Calculated properties

According to DFT-PBEsol, Ta3TiZn2Si2 (space group Fmm2) has a volumetric mass density of 10.70 g/cm^3, a mean NN distance of 2.745 angstrom, an a-axis lattice constant of 5.576 angstrom, a lattice parameter b of 7.765 angstrom, a lattice constant c of 11.15 angstrom and a mean separation ⟨d⟩ between titanium and its 12 closest neighbors of 2.765 angstrom.
According to DFT-PBE, the (110) facet of Al2NiRu (space group P4/mmm, tetragonal) (12.6 Å film) has a near-Fermi-level density of states (DOS, window half-width ≈ 0.2 eV) of 0.473 states/eV per atom.
At the PET-MAD-S 1.6 (machine-learned potential) level, the (110) surface of B2 WMo (space group Pm-3m) (8.9 Å film) shows a surface formation energy of 3.2 J/m².
According to DFT-PBE, the (010) facet of C6Hf5Nb (space group C2/m, monoclinic) (4.9 Å film) has a near-Fermi-level density of states (DOS, window half-width ≈ 0.2 eV) of 0.486 states/eV per atom.
At the DFT-PBEsol level, wurtzite CuI shows a V/N of 27 A^3/atom. In experiments on it, the volume is 28.51 Å³/atom (diffraction).
According to DFT-PBE, Te at the Sb position in AsIn3Sb2 (space group Cm, monoclinic) (under +2.25% of biaxial strain in the (001) plane, 1 in 10) (remark: doubtful: it includes the strain energy of another functional's geometry) has a ΔE_sub of -0.6 eV.
At the PET-OMat-S+D3(BJ) (machine-learned potential) level, a neutral Te-on-Li antisite defect (3-fold site) in GeLi2O6Te (space group R3, rhombohedral) (40-atom cell, from the pure elements) shows an energy of formation of 5.6 eV.
According to DFT-PBEsol, Ni substituting for Ga in CdZnGa4O8 (space group F-43m) (1 in 8) has a ΔE_sub of 3.1 eV.
According to DFT-PBEsol, the (11-20) surface of Ga5P2As3 (space group R3m) (5.9 Å film) has an electron affinity (EA) of 4.9 eV.
At the DFT-HSE06 level, an atomically thin sheet of AsBrSn2 (space group Pmn21, orthorhombic) (2 layers) shows a calculated direct gap E_g,dir of 1.260 eV.
According to DFT-PBE, the (11-20) facet of A-type O3Y2 (space group P-3m1, trigonal) (5.5 Å film) has an electron affinity (EA) of 1.7 eV. In the lab, O3Y2 (Ia-3) shows an electron affinity of 1.84 eV.
According to DFT-HSE06, a (001)-oriented slab of SbY (about 9 Å thick, with Lu for the outermost Y) has an E_vac − E_F of 4.1 eV.